DFT results

| Crystal | Symmetry | Case | Theory | Remark | Result | lab value |
|---|---|---|---|---|---|---|
| AlRh2Si | P4/mmm, no. 123 | - | r²SCAN | - | atomic volume 13.1 Å³/atom | - |
| SnI2 | R-3m | - | r2SCAN+rVV10 | - | calculated Eg^dir 1.992 eV | SnI2 (layered 2H-PbI2 type (1T) monolayer, P-3m1): band gap = 2.9 eV (monolayer, film, scanning tunnelling spectroscopy) |
| RhPt5 | C2/m, no. 12 | uniaxially strained by +3.6% along [100] | r²SCAN | without LO-TO splitting | ω_max(Γ) 201 1/cm | - |
| ScMg3AlO6 | R3m | - | DD-r2SCANH | - | calculated Eg^dir 7.170 eV | - |
| Cs2NaZnF6 | Fm-3m, no. 225 | at a pressure of 8 GPa | r²SCAN | without LO-TO splitting | ω_max(Γ) 462 1/cm | - |
| Ga3AlAs2Sb2 | R3m | -2% uniaxial strain along [1-100] | HSE | - | calculated bandgap energy 0.17 eV | - |
| LaPt4Ag | P-6m2, no. 187 | - | r²SCAN | - | atomic volume 19.0 Å³/atom | - |
| ZnO | P63mc | - | GGA-PBEsol | doubtful | static dielectric constant 10.7 | ZnO (hexagonal, P63mc): static permittivity = 8.2 |
| GaAl2NP2 | P3m1, no. 156 | ε_biax = -0.5% in the (0001) plane | GGA-PBEsol | - | atomic volume 16.7 Å³/atom | - |
| CaBiS2Cl | C2/m, no. 12 | - | GGA-PBEsol | - | electron band mass 0.36 m_e | - |
| Sc2NiIn | P4/mmm | - | r²SCAN | - | formation energy per atom -0.53 eV/atom | - |
| Zr4CoPd | I422, no. 97 | - | r²SCAN | - | length of lattice vector a 6.516 Å; unit-cell edge length c 5.423 Å; density 7.649 g/cm³; avg. NN distance rNN 2.763 Å; average distance from Pd to its 10 nearest neighbors 2.773 Å | - |